First-principles data

Task: estimate the r2SCAN+rVV10 result for CaSbBr (P4/nmm).
Answer: volume 27 A^3/atom

Q: What does r2SCAN give for Na4Al3Ge3O12I (P-43n)?
A: The crystal density is 3.05 g/cm3, the energy relative to competing phases is -17 meV/atom and the cohesion energy is 5.07 eV atom⁻¹.

Task: estimate the derived from perturbation theory for the dielectric response (r2SCAN) result for PdPtGe2Se2 (P21).
Answer: average Born effective charge of Pd -2.23 e and maximum principal refractive index n_max 5.03

Task: estimate the DD-r2SCANH with spin-orbit coupling result for CdSnTeO6 (P312).
Answer: theoretical VBM–CBM gap 4.6 eV

Q: What does r2SCAN give for Sr2SnB6S12 (Cc)?
A: The E_f is -0.9 eV atom⁻¹.

Task: estimate the r2SCAN+rVV10 result for CsSiCl3 (R3m).
Answer: crystal density 2.85 g/cm3, energy relative to competing phases 182 meV/atom and cohesion energy 3.42 eV atom⁻¹

Task: estimate the r2SCAN result for SrAcPt2Sb2 (P-3m1).
Answer: bulk resistivity at room temperature 25 uOhm cm

Q: What does HSE06 give for Li2CaGeO4 (I-42m)?
A: The theoretical VBM–CBM gap is 6.2 eV.

Task: estimate the r2SCAN+rVV10 result for CaHCl (P6_3/mmc).
Answer: volume 17 A^3/atom
Experiment gives CaHCl (P4/nmm) a volume of 16.96 Å³/atom (diffraction).

Task: estimate the PBEsol result for YCuSn (P6_3mc).
Answer: phonon-limited electrical resistivity at 300 K in the lowest-resistivity direction 16.97 uOhm cm, resistivity anisotropy ρ_max/ρ_min 2.97, electron-phonon resistivity at 77 K in the Ziman approximation 3.63 uOhm cm, temperature coefficient of the phonon-limited resistivity at 300 K 0.36 % per K, Drude transport lifetime τ_tr at T = 300 K 48.7 fs and PBEsol plasma energy 2.15 eV

Task: estimate the PBEsol result for LiHf2Rh3 (P-3m1).
Answer: E_f -0.8 eV atom⁻¹

Q: What does r2SCAN with spin-orbit coupling give for AuInSnTe4 (I-4)?
A: The valence-band-edge Rashba constant calculated with r²SCAN is 1.83 eV Å and the valence-band-edge valley splitting calculated with r²SCAN is 0.000 meV.

Q: What does PBEsol, harmonic give for NaLi2S (P-3m1) (element: Na, at: M)?
A: The lowest non-acoustic phonon frequency at Γ using the PBEsol functional (negative values denote imaginary modes) is 57 cm⁻¹, the highest Γ-point phonon frequency without LO-TO splitting (PBEsol) is 401 cm⁻¹, the lowest phonon frequency at cell-doubling q-points (PBEsol, negative if imaginary) is 23 cm⁻¹, the largest imaginary phonon frequency from PBEsol (shown as negative, 0 if none) is 0 cm⁻¹, the maximum phonon frequency (PBEsol) is 478 cm⁻¹ and the ⟨ω_ph⟩ from PBEsol is 235 cm⁻¹.

Q: What does HSE06 give for Na2Ge2Se5 (Cmcm)?
A: The theoretical VBM–CBM gap is 2.6 eV.

Q: What does r2SCAN+rVV10 give for NaLiSbBr4 (I-4m2)?
A: The smallest principal value of ħω_p is 0.15 eV, the flat-surface absorptance averaged over the solar spectrum is 44 %, the −ε′/ε″ (633 nm) is 1.28 and the reflectivity at 633 nm is 62 %.

Q: What does r2SCAN give for ZnGa2O4 (Pbam)?
A: The maximum eigenvalue of the hole effective-mass tensor is 2.044 m_e and the splitting between the top two valence bands at the VBM is 0.26 eV.

Task: estimate the a fit to the RPA's screening (on r2SCAN's bands) result for InAlN2 (Pna21).
Answer: inverse screening length μ 1.36 Å⁻¹

Q: What does r2SCAN give for LiCaFeAs2 (P2/m)?
A: The crystal density is 4.09 g/cm3, the energy relative to competing phases is 12 meV/atom and the cohesion energy is 3.61 eV atom⁻¹.

Task: estimate the r2SCAN with independent particles and HSE06's gap, at long wavelengths result for Sr6Si2NH (I4/m) (gap: HSE06, wavelength: 589, thickness: 500).
Answer: long-wavelength refractive index (IPA) 3.34 and IPA birefringence Δn(0) in the static limit 0.132

Q: What does linear response in PBEsol give for La3GaO (Pm-3m)?
A: The electron-phonon coupling constant λ is 0.38.

Task: estimate the r2SCAN result for PrN2 (C2/c) (remark: 4f levels left out).
Answer: theoretical VBM–CBM gap 0.0 eV

Q: What does HSE06 give for CaZn2N2 (P-3m1)?
A: The theoretical smallest direct band-gap energy E_g,dir is 1.89 eV.
In the lab, it shows a band gap of 1.9 eV (crystalline CaZn2N2, powder, 300 K, optical absorption).

Q: What does HSE06 give for CsPtAg (P-6m2)?
A: The theoretical smallest direct band-gap energy E_g,dir is 0.79 eV.

Q: What does r2SCAN+rVV10 give for Ca5P8 (P-1)?
A: The volume is 22 A^3/atom.

Q: What does the Bethe-Salpeter equation (on r2SCAN's bands) give for Ga2(NH2)Cl4 (P1)?
A: The BSE binding energy of the lowest singlet exciton is 0.821 eV, the energy of the first bright exciton relative to the lowest singlet exciton is 0.000 meV, the first bright exciton's total oscillator strength is 1.44 per nm³, the f_osc (first bright exciton, optimal polarization) is 4.3 per nm³ and the S_1–T_1 exciton energy gap is 1093.7 meV.

Q: What does r2SCAN+rVV10 give for MoSBr (F-43m)?
A: The E_f is -0.9 eV atom⁻¹.

Q: What does time-dependent LDA give for Rb2NaAlCl6 (Fm-3m)?
A: The main peak position of the TDDFT energy-loss function is 22.1 eV.

Q: What does r2SCAN give for NaYS2 (R-3m)?
A: The electronic dielectric constant is 4.74, the frequency of the lowest-lying optical mode is 128 cm⁻¹ and the frequency of the highest phonon mode is 333 cm⁻¹.

Q: What does a calculation of effective masses (r2SCAN on HSE06+D3's structure, without spin-orbit coupling) give for InSeI (Pnma)?
A: The effective hole mass m_h* along the direction of smallest mass is 0.39 m_e, the maximum eigenvalue of the hole effective-mass tensor is 34.3 m_e, the splitting between the top two valence bands at the VBM is 0.02 eV, the smallest splitting between the lowest and next conduction bands near the conduction band minimum is 0.39 eV and the minimum VB1–VB2 splitting over states near the VBM is 0.00 eV.

Task: estimate the r2SCAN result for LuCuS2 (Pnma).
Answer: theoretical VBM–CBM gap 1.9 eV

Task: estimate the PBEsol result for Li4PdPt3H4 (P4/mmm).
Answer: phonon-limited electrical resistivity at 300 K in the lowest-resistivity direction 2.13 uOhm cm, resistivity anisotropy ρ_max/ρ_min 2.18, electron-phonon resistivity at 77 K in the Ziman approximation 0.45 uOhm cm, temperature coefficient of the phonon-limited resistivity at 300 K 0.509 % per K, Drude transport lifetime τ_tr at T = 300 K 23.9 fs and PBEsol plasma energy 7.83 eV

Task: estimate the r2SCAN result for Zr6PtSb2 (P-62m).
Answer: magnetic moment per atom 0.0 μ_B/atom